Calculated properties

formula; symmetry; case; functional; calculated max. energy gap near EF [eV]; calculated energy of the lowest unoccupied state relative to the highest occupied state [eV]; lab value
SnSi4C5; R3m; Ge substituting for Si (site 4 of 4), 1 in 16; r²SCAN; 1.380; 1.380; -
YAl5N6; P3m1; -; PBEsol; 2.537; 2.537; -
rhombohedral GeTe; -; -; HSE06@PBE; 0.933; 0.933; band gap 0.6 eV (distorted rock salt)
In2SeS; P-6m2; neutral Se interstitial, under +0.8% of biaxial strain in the (0001) plane, 32-atom cell; HSE06@PBE; 1.097; 1.097; -